Calculated properties

Compound; Symmetry; measured; Method; Formation energy per atom [eV atom⁻¹]
Al2 Fe3 Si4; Cmcm; -; r2SCAN; -0.3
Nb2 S5; P321; -; r²SCAN+D4; -0.7
Ca2PI; R-3m; -; r2SCAN; -1.6
Mn8Sb15O29(AsO4); Pm; -; r²SCAN+U; -1.7
Al2 In1 Sb3; P3m1; -; r²SCAN+rVV10; -0.2
BaPb6Bi; Fm-3m; -; r²SCAN+rVV10; -0.2
molybdenum(VI) oxide; C2; MoO3 (orthorhombic MoO3 type, Pnma): formation enthalpy -180.3 kcal/mol (298 K); r2SCAN; -2.0
BiTeI; P3m1; formation enthalpy -82.58 kJ/mol (298 K, EMF data of Aliev and Babanly 2008); rev-vdW-DF2; -0.4
Ca15Sn16RuO48; R3; -; B3LYP; -2.3
Sr2MnTiO6; Fm-3m; -; r²SCAN+rVV10; -3.1
As6 Pd2 Rh1; P21/c; -; r2SCAN; -0.4
W2Pt5Cu2; I4/mmm; -; r2SCAN; -0.2